Within r2SCAN, the (121) surface plane of lanthanum gallium oxide La4Ga6O15 (#46) (remark: may be polar) is found to have an E_surf of 1.24 J m-2.
Within Boltzmann equation in r²SCAN, the yttrium indium sulfide Y3InS6 (#146) is found to have a wave-like tunneling fraction of the lattice thermal conductivity at 300 K from the Boltzmann transport equation with r2SCAN of 8.00 %, a ratio of κL in the most conductive direction to that in the least conductive at 300 K (Boltzmann transport, r²SCAN) of 1.11, a smallest principal value of the lattice thermal conductivity tensor at 300 K from the Boltzmann transport equation with r²SCAN of 2.87 W/m-K, a r2SCAN BTE mode-averaged phonon linewidth normalized by frequency at 300 K of 2.60 % and an avg. lattice thermal conductivity (LTC) at 300 K with the r2SCAN meta-GGA of 2.98 W/m-K.
Within r2SCAN, fluorite-type Ga2Pt is found to have an average volume per atom of 17.4 Å3/atom. In experiments on Ga2Pt (Fm-3m), the volume is 17.21 Å³/atom (diffraction).
the hafnium zirconium nitride Hf4Zr3N8 (#12) was studied in r2SCAN, where its formation enthalpy equals -1.89 eV/atom.
the barium indium antimonide BaIn2Sb4 (#62) was studied in Boltzmann equation in r²SCAN+rVV10, where its wave-like tunneling fraction of the lattice thermal conductivity at 300 K from the Boltzmann transport equation with r2SCAN equals 11.65 %, its ratio of κL in the most conductive direction to that in the least conductive at 300 K (Boltzmann transport, r²SCAN) equals 2.58, its smallest principal value of the lattice thermal conductivity tensor at 300 K from the Boltzmann transport equation with r²SCAN equals 0.62 W/m-K, its r2SCAN BTE mode-averaged phonon linewidth normalized by frequency at 300 K equals 1.81 % and its r²SCAN+rVV10 κl,avg at T = 300 K equals 1.03 W/m-K. Experiment gives it a thermal conductivity of 1.7 W/(m K) (298 K, total, ingot sample, p-type).
Within strained cells' levels (r²SCAN, without spin-orbit coupling), ZrCuSiAs-type AsLaOZn (#129) is found to have a hole deformation potential of 3.7 eV.
The (3-2-12) surface of Ti4Co3 (R-3) was studied in r2SCAN, where its work function Φ equals 4.12 eV.
SmPdZn intermetallic (#189) was studied in r2SCAN, where its B0 equals 92 GPa.
Hf2NbC3 (Immm) was studied in r2SCAN, where its total magnetic moment per atom equals 0.00 Bohr magnetons per atom.
Within r2SCAN, hollandite-type AlKO8Ti3 (#8) is found to have a formation enthalpy of -3.19 eV/atom.
ThMg4Rh2 intermetallic (#136) was studied in r2SCAN, where its average volume per atom equals 20.4 Å3/atom.
The (201) surface of FeSi2 (Cmce) (no spin) was studied in r2SCAN, where its E_surf equals 2.34 J m-2.
the palladium germanide Pd4Ge (#114) was studied in r2SCAN, where its B0 equals 162 GPa.
the mercury cadmium sulfide HgCd3S4 (#215) was studied in strained cells' stresses (r²SCAN+rVV10), where its longitudinal modulus used as AMSET input equals 83 GPa.
the scandium gallium telluride Sc4GaTe3 (#13) was studied in r²SCAN+rVV10, for the best-conducting or the mean polarisation (remark: above a zero of ε1 at 0.65 eV that is too damped to count), where its first plasmon energy Ep (best-conducting or mean polarisation) equals 16.32 eV.
The (010) surface plane of Hf2CuGa3 intermetallic (#8) was studied in r²SCAN+rVV10, where its work function Φ equals 4.51 eV.
Within r²SCAN with independent particles and HSE06's gap, where absorption reaches 1 per μm, Bi2O9Si3 (#176) (remark: 0.68 eV above the gap) is found to have a photon energy at α = 1 × 10⁴ cm⁻¹ of 5.95 eV.
Hf2O12P2Se (#7) was studied in G₀W₀@r²SCAN, where its calculated minimum direct G0W0 band gap without excitonic effects equals 7.08 eV.
The (10-1) surface of NiAsO3 (P1) was studied in r2SCAN (remark: may be polar), where its E_surf equals 0.86 J m-2.
Within isotropic Eliashberg theory in r²SCAN, Tm2RuZn3 intermetallic (#166) is found to have a superconducting critical temperature Tc from the isotropic Eliashberg equations of 0.3 K.
MgCd intermetallic (#221) was studied in G₀W₀@r²SCAN, where its inelastic lifetime τ of 2 eV electrons in the G0W0 approximation equals 12.6 fs, its inelastic mean free path (IMFP) of 2 eV electrons from G₀W₀ equals 18.5 nm, its inelastic mean free path (IMFP) of 5 eV electrons from G₀W₀ equals 3.5 nm, its G0W0 quasiparticle lifetime of holes 2 eV below the Fermi level equals 10.2 fs and its hot-hole inelastic mean free path λh at 2 eV from one-shot GW equals 12.7 nm.
Within HSE06, the strontium hafnium phosphide SrHfP2 (#122) is found to have a calculated Eg (direct) of 2.06 eV and a calculated band gap with SOC of 1.71 eV.
Within Boltzmann equation in r²SCAN, the barium iridium oxide Ba3Ir2O9 (#167) is found to have a wave-like tunneling fraction of the lattice thermal conductivity at 300 K from the Boltzmann transport equation with r2SCAN of 11.27 % and a r2SCAN BTE mode-averaged phonon linewidth normalized by frequency at 300 K of 1.95 %.
the lanthanum molybdenum oxide LaMoO3 (#62) (temperature: 300) was studied in Boltzmann equation in the hybrid HSE06 (remark: without scattering by spins), where its orientationally averaged κph at T = 300 K from the BTE with HSE06 force constants equals 5.16 W/m-K, its smallest principal value of the lattice thermal conductivity tensor at 300 K (HSE06) equals 4.83 W/m-K and its ratio of maximum to minimum directional lattice thermal conductivity at 300 K from the Boltzmann transport equation with HSE06 equals 1.13.